Calculated properties

[DFT (PBEsol)] Tl3AsSe3 [R3m, rhombohedral], +0.75% [1-100]/[11-20] shear strain: calculated smallest direct gap = 0.286 eV; vs observed: unstrained Tl3AsSe3 (R3m): band gap = 1.3 eV
[AM05] S [Pm-3m, cubic], uniaxial strain ε = +0.5% along [111] (remark: doubtful: the k-mesh, or the interpolation on it, may be too coarse): volume = 16.3 Å³ per atom; vs observed: unstrained S (Fddd): volume = 26.15 Å³/atom (293 K, diffraction)
[PBE0@PBE] CaCNSb [R3m, rhombohedral], P = 1.5 GPa: calculated smallest direct gap = 1.854 eV
[PBE+D3(BJ)] GaB5N3P3 [Amm2], at 1.5 GPa: volume = 12.4 Å³ per atom
[DFT (PBE)] barium strontium titanium oxide BaSrTi2O6 [P4/mmm, tetragonal], uniaxial strain ε = +1% along [110]: volume = 12.7 Å³ per atom
[MS2] β-Sn3N4 [P63/m, hexagonal]: electron effective mass = 0.08 electron masses
[PBE+U] CuZnGe2O6 [R3] (remark: doubtful): density of states within about 0.2 eV of the Fermi level = 0.440 states/eV per atom, largest spin moment on one atom = 0.594 μB
[HSE03] AlIn7P2As6 [Pm, monoclinic], P = 2 GPa: calculated band gap = 0.72 eV
[DFT (PBE)] Pd2In3 intermetallic [P-3m1, trigonal], with the lattice vectors of Ni2In3: density of states within about 0.2 eV of the Fermi level = 0.264 states/eV per atom, Drude plasma energy (mean over directions) = 6.020 eV, Drude plasma energy (in the basal plane) = 6.428 eV, Drude plasma energy (along c) = 5.108 eV, resistivity times mean free path, ρλ (mean over directions) = 13.85 10⁻¹⁶ Ω m², resistivity times mean free path, ρλ (in the basal plane) = 12.41 10⁻¹⁶ Ω m²
[DFT (r2SCAN)] titanium vanadium niobium oxide TiV2NbO8 [Cmmm, orthorhombic], under biaxial strain of -1.2% in the (100) plane: magnetic moment = 0.25 μB per atom
[DFT (PBE)] PdPt3GeSi3 [Pm, monoclinic], under biaxial strain of +1.6% in the (001) plane: density of states within about 0.2 eV of the Fermi level = 0.251 states/eV per atom, energy relative to the unstrained cell = 5.374 meV/atom, mean in-plane stress, positive in tension = 3.442 GPa
[DFT (LDA)] wurtzite SiGe [P63mc, hexagonal]: formation energy = 0.03 eV per atom
[DFT (PBEsol)] ScInN2 [C2/m], +3.38% shear strain between [100] and [010]: energy relative to the unstrained cell = 4.306 meV/atom, shear stress = 3.435 GPa
[DFT (PBEsol)] K2TaNbO6 [P4/mmm]: density = 5.864 g/cm³, mean distance to the nearest neighbour = 2.159 Å, lattice constant a = 5.640 Å, lattice constant c = 3.988 Å, mean distance from the K site to its 4 nearest neighbours = 2.820 Å
[DFT (LDA)] sodium lithium sulfide Na5LiS6 [Amm2, orthorhombic]: calculated smallest direct gap = 1.561 eV
[DFT (r2SCAN)] 4H-SiC [P63mc, hexagonal], P = 2 GPa: volume = 10.2 Å³ per atom; vs observed: SiC (R3m) at ambient pressure: volume = 10.33 Å³/atom (diffraction)
[DFT (PBE)] Ga4As3P [P-43m, cubic]: density = 4.835 g/cm³, mean distance to the nearest neighbour = 2.438 Å, lattice constant a = 5.684 Å, mean distance from the Ga site to its 4 nearest neighbours = 2.461 Å
[optB88-vdW] NbCl5 [P21/c]: formation energy = -1.51 eV per atom; vs observed: NbCl5 (monoclinic, C2/m): formation enthalpy = -797.5 kJ/mol, or -1.378 eV/atom (298 K)
[DFT (PBE)] zirconium telluride ZrTe2, 2D slab: work function = 4.87 eV
[GW (G₀W₀@PBE)] BaS [P63/mmc], started as wurtzite: calculated smallest direct gap = 4.015 eV; vs observed: BaS (NaCl type, Fm-3m): smallest direct gap = 3.94 eV (single crystal, 2 K, direct gap at X point)
[DFT (PBE)] HfZrO4 [I-4m2]: calculated band gap = 3.98 eV
[rev-vdW-DF2] lead germanide PbGe [P63mc, hexagonal] (remark: without LO-TO splitting): highest zone-center phonon = 173 cm⁻¹
[SevenNet-0+D3(BJ) (machine-learned potential)] strontium hafnium tin oxide Sr2HfSnO6 [I4/m, tetragonal], uniaxial strain ε = +2% along [110]: lowest optical phonon at the zone centre (negative if imaginary) = -100.9 cm⁻¹
[DFT (PBEsol)] AuBa2SbS4 [Pmmm, orthorhombic], P = 1 GPa: longest distance from Ba to its first shell of neighbours = 3.303 Å, change in volume = -2.700 %
[DFT (PBE)] terbium nickel arsenide TbNiAs2 [P4/nmm, tetragonal]: lattice constant a = 3.966 Å, lattice constant c = 9.431 Å
[MS2] W2S3Se, 2D slab, +2% in-plane biaxial strain (remark: doubtful): ionization energy = 5.79 eV
[hybrid DFT (HSE06)] scandium copper indium oxide ScCu2InO4 [P-3m1, trigonal], under biaxial strain of +2% in the (0001) plane: calculated band gap = 2.09 eV
[DFT (PBE)] Ni2SiO4 [Fd-3m], spins alternating (001) planes: volume = 9.6 Å³ per atom; vs observed: Ni2SiO4 (Fd-3m): volume = 9.30 Å³/atom (296 K, diffraction)
[GFN1-xTB (tight binding)] Cu4Cl3Br [P3m1, trigonal], uniaxial strain ε = -1.2% along [1-100]: calculated smallest direct gap = 1.802 eV
[DFT (PBE)] SnHf2GeO8 [Cmmm, orthorhombic]: hole mass (harmonic mean over directions) = 1.773 m_e
[DFT (PBEsol)] gallium nitride GaN [Fm-3m, cubic], with the lattice vectors of AlN: shear modulus (Hill average) = 229.5 GPa, Young's modulus (Hill average) = 578.0 GPa, elastic constant C11 = 665.8 GPa, elastic constant C12 = 266.7 GPa, elastic constant C44 = 252.0 GPa; vs observed: unstrained GaN (P63mc): shear modulus = 123 GPa (isotropic average of measured elastic constants), Young's modulus = 295 GPa (nanoindentation)
[DFT (PBE)] copper scandium fluoride CuScF4 [R-3m, rhombohedral]: formation energy = -2.77 eV per atom